CeVO3 (Pnma): calculated and measured properties

Density
- lab: 6.69 g/cm³ (perovskite, from unit-cell volume)
- calculated, r²SCAN+U: 6.6 g/cm³
- calculated, DFT (PBE): 6.62 g/cm³
- calculated, r2SCAN meta-GGA: 6.68 g/cm³

Volume
- lab: 11.87 Å³/atom (diffraction)
- calculated, DFT (PBE): 11.99 Å³/atom
- calculated, r2SCAN meta-GGA: 11.88 Å³/atom
- calculated, r²SCAN+U: 12.02 Å³/atom